| Crystal | Symmetry | System | experiment | Functional | Remark | Atomic volume [Å^3/atom] |
|---|---|---|---|---|---|---|
| Sn₃SiC | #8 | - | - | DFT (r2SCAN) | - | 23.4 |
| Pt₂Si₃ (platinum silicide) | #194 | - | - | PET-OMat-S (machine-learned potential) | - | 16.3 |
| In₅GaAlP₇ (indium gallium aluminum phosphide) | #160 | -2.4% (0001) biaxial strain | - | PET-OMat-S (machine-learned potential) | - | 23.9 |
| Ca2TiRh3 | R-3m | +1.2% biaxial strain in the (11-20) plane | - | DFT (r2SCAN) | - | 18.5 |
| ScZr2Ag3Al3 | Amm2 | - | - | DFT (r2SCAN) | - | 18.7 |
| Sc3Au2Cu | P-3m1 | - | - | MACE-MPA-0 (machine-learned potential) | - | 19.0 |
| CoAl₂SeO₈ | #65 | - | - | DFT (r2SCAN) | - | 8.9 |
| Sr₂Bi₂O₂Se₃ | #12 | -1.5% (001) biaxial strain | unstrained Sr2Bi2O2Se3 (P21/c): volume = 24.33 Å³/atom (295 K, diffraction) | MACE-MPA-0 (machine-learned potential) | - | 25.0 |
| intermetallic Rh₂In₂Sn | #164 | - | - | PET-OMAD-S (machine-learned potential) | - | 18.9 |
| SrYAgSe₃ (strontium yttrium silver selenide) | #63 | +1% (100) biaxial strain | - | DFT (PBEsol) | - | 25.0 |
| NaNbO3 | P4mm | - | NaNbO3 (Pbcm): volume = 11.88 Å³/atom (diffraction) | DFT (r2SCAN) | - | 12.4 |
| intermetallic Gd₃Co₂Zn | #123 | - | - | DFT (r2SCAN) | - | 20.8 |
| intermetallic TaMo₈ | #139 | pressure: 3 GPa | - | DFT (r2SCAN) | - | 15.7 |
| Hf₂TaC₂N | #44 | - | - | DFT (r2SCAN) | - | 11.7 |
| Cs₄Li₃AgTi₂Te₈ | #5 | - | - | DFT (PBEsol) | - | 34.9 |
| Ti₂VIr₂CoAl₂ | #23 | - | - | PET-OMat-S (machine-learned potential) | - | 14.1 |
| Pt3AgAu | P1 | - | - | DFT (PBEsol) | - | 15.6 |
| CuAu-type NbIr | - | - | volume = 15.66 Å³/atom (diffraction) | DFT (r2SCAN) | - | 15.9 |
| intermetallic CaYAu₂Sn₂ | #164 | - | - | r2SCAN+D3(BJ) | - | 23.6 |
| BaNbP₂ (barium niobium phosphide) | #166 | - | - | OFR2 | - | 22.0 |
| intermetallic NaCd₄Bi₃ | #123 | - | - | DFT (PBEsol) | - | 29.5 |
| intermetallic CdSc₂Zr | #123 | +2.25% (001) biaxial strain | - | PET-OMat-S (machine-learned potential) | - | 23.5 |
| intermetallic CoCu₄Al₇ | #35 | pressure: 8 GPa | - | DFT (LDA) | - | 12.7 |
| orthorhombic SrMoO₃ | - | - | - | hybrid DFT (HSE06) | - | 12.3 |
| AuGe₄ (gold germanide) | #152 | - | - | DFT (PBEsol) | - | 19.3 |
| rock-salt ZnO | - | uniaxially strained by -0.5% along [111] | unstrained ZnO (P63mc): volume = 11.90 Å³/atom (293 K, diffraction) | DFT (PBEsol) | - | 9.7 |
| LiNO₃ | #167 | uniaxially strained by +1.5% along [1-100] | - | SevenNet-0+D3(BJ) (machine-learned potential) | - | 9.7 |
| Cu₄CdHgBr₈ (copper cadmium mercury bromide) | #38 | - | - | DFT (PBEsol) | - | 26.3 |
| MgAgCd2Te4 | Ama2 | - | - | PET-MAD-S 1.6 (machine-learned potential) | - | 33.7 |
| intermetallic BaMg₆Li₂Au₂ | #38 | - | - | PET-OMAD-S (machine-learned potential) | - | 22.8 |
| C₁₀H₁₂N₂ | #9 | pressure: 1 GPa | C10H12N2 (Cc) at ambient pressure: volume = 8.86 Å³/atom (100 K, diffraction) | SCAN+rVV10 | doubtful: the cell isn't fully relaxed | 7.9 |
| Pb₂ZrTiO₆ (lead zirconium titanium oxide) | #225 | - | - | r2SCAN+rVV10 | - | 13.1 |